First-principles data

1. α-zirconium: CHGNet 0.3.0 (machine-learned potential) (remark: without LO-TO splitting) top zone-centre optical mode 117 cm-1
2. In5BN6 (space group Cm): DFT (PBE) (remark: without LO-TO splitting) top zone-centre optical mode 660 cm-1
3. SbAlSe2Te (space group R3m), using the SbScSe2Te cell parameters: PET-OMAD-S+D3(BJ) (machine-learned potential) (remark: without LO-TO splitting) top zone-centre optical mode 299 cm-1
4. LuScTa2O8 (space group Cm): SevenNet-0 (machine-learned potential) (remark: without LO-TO splitting) top zone-centre optical mode 913 cm-1
5. Cd6S5Se (space group P3m1): Stillinger-Weber (force field) (remark: without LO-TO splitting) top zone-centre optical mode 379 cm-1
6. ThRu2 (space group Fd-3m), +2% (001) biaxial strain, out-of-plane dimension fixed: r2SCAN meta-GGA (remark: without LO-TO splitting) top zone-centre optical mode 212 cm-1
7. Cs3AgS (space group P63/mmc): SevenNet-l3i5 (machine-learned potential) (remark: doubtful: it relaxed to a cell whose proportions differ from the given one's by over 8%; without LO-TO splitting) top zone-centre optical mode 227 cm-1
8. Be3MgS2Se2 (space group R3m): PET-OMat-S (machine-learned potential) (remark: without LO-TO splitting) top zone-centre optical mode 604 cm-1
9. MgSnN2 (magnesium tin nitride) (space group R3m), using the MgGeN2 cell parameters: DFT (PBE) (remark: without LO-TO splitting) top zone-centre optical mode 745 cm-1
10. RbAu4Tl6 (space group P-6m2): PET-OMat-S (machine-learned potential) (remark: without LO-TO splitting) top zone-centre optical mode 88 cm-1
11. ZrHfN2 (space group P4/mmm): MACE-MPA-0 (machine-learned potential) (remark: without LO-TO splitting) top zone-centre optical mode 455 cm-1
12. ZnSiN2 (zinc silicon nitride) (space group P-6m2): PET-MAD-S 1.6 (machine-learned potential) (remark: without LO-TO splitting) top zone-centre optical mode 733 cm-1
13. InAl3P2As2 (space group Pm), +1.6% isotropic strain within the (001) plane: DFT (PBE) (remark: without LO-TO splitting) top zone-centre optical mode 379 cm-1
14. Pb2NbTiO6 (space group Pmm2): MACE-MPA-0 (machine-learned potential) (remark: without LO-TO splitting) top zone-centre optical mode 566 cm-1
15. Ti2N2ClBr (space group Pmm2), +0.75% isotropic strain within the (001) plane: DFT-LDA (remark: without LO-TO splitting) top zone-centre optical mode 657 cm-1
16. AlSb (aluminium antimonide) (space group Cmcm), under uniaxial strain of -1.5% in the [010] direction: DFT (PBEsol) (remark: without LO-TO splitting) top zone-centre optical mode 245 cm-1; vs measured: unstrained AlSb (F-43m): highest zone-centre phonon 319 cm⁻¹ (infrared reststrahlen reflectivity)